Calculations on rhombohedral ordered AlSb$_{0.5}$As$_{0.5}$ (R3m, No. 160) (under biaxial strain of -0.8% in the (0001) plane) with HSE06@PBE yield a calculated E$_{gap}$ of 1.0 eV.

With HSE06, we obtain for an ultrathin sheet of ordered W$_{0.5}$Mo$_{0.5}$S$_{2}$ a calculated E$_{gap}$ of 2.3 eV.

Calculations on 3R-MoSe2 (R3m) (-3% biaxial strain in the (0001) plane) with GW (G0W0 from PBE) yield a calculated E$_{gap}$ of 1.2 eV. As measured, MoSe2 (R3m) has an optical gap of 1.54 eV (nanostructure, 1 layer, photoluminescence).

With LDA, we obtain for hexagonal Se$_{2}$Te$_{2}$VY (P-6m2, No. 187) a calculated E$_{gap}$ of 0.0 eV.

With HSE06, we obtain for an ultrathin sheet of Bi$_{2}$GeTe$_{4}$ (under an in-plane biaxial strain of +1%) a calculated E$_{gap}$ of 0.7 eV.

Calculations on orthorhombic KNa$_{2}$S$_{3}$ (Amm2, No. 38) with HSE06@PBE yield a calculated E$_{gap}$ of 2.2 eV.

With HSE06+D3(BJ), we obtain for rutile GeO$_{2}$ (+1.5% [110] uniaxial strain, lateral dimensions fixed) a calculated E$_{gap}$ of 2.9 eV. As measured, unstrained GeO2 (rutile, P42/mnm) has a band gap of 4.68 eV.

With LDA, we obtain for monoclinic GeSiSn (C2/m, No. 12) a calculated E$_{gap}$ of 0.0 eV.